Simulation summary

Calculations on the LiBH4·H2O(001) surface (P2_1/c) (outermost layer O, subsurface H, from the bulk band edges) with DFT-HSE06 yield an IP of 8.54 eV.

With DFT-r2SCAN, we obtain for the (100) surface of KBi2CuS4 (Cmc21) (ending in KBi2CuS4 over KBi2CuS4, from the bulk band edges) an IP of 4.50 eV.

As measured, SrSnO3 (Pnma) has an ionisation energy of 7.923 eV (film, 11 nm, in situ UPS). Calculations on the orthorhombic SrSnO3(010) surface (Pnma) (outermost layer O, subsurface Sn, from the bulk band edges) with DFT-r2SCAN yield an IP of 6.26 eV.

With DFT-r2SCAN, we obtain for the (112) surface of Ag2CuPS4 (I-4) (ending in S over Ag2CuP, from the bulk band edges) an IP of 6.03 eV.

With DFT-HSE06, we obtain for the (110) surface of Ag2GeTe2S (Cmc21) (ending in GeTeS over Ag, from the bulk band edges) an IP of 5.47 eV.

Calculations on the Mg6MnS8(100) surface (Fm-3m) (outermost layer Mg2MnS4, subsurface S, from the bulk band edges) with DFT-HSE06 yield an IP of 6.24 eV.

With DFT-r2SCAN, we obtain for the (001) surface of Cu2UO2(PO4)2 (C2/m) (ending in half a plane of Cu over O, from the bulk band edges) an IP of 7.31 eV.

Calculations on the HgCd7Te8(110) surface (F-43m) (outermost layer Cd4Te4, subsurface HgCd3Te4, from the bulk band edges) with r2SCAN+rVV10 yield an IP of 5.44 eV.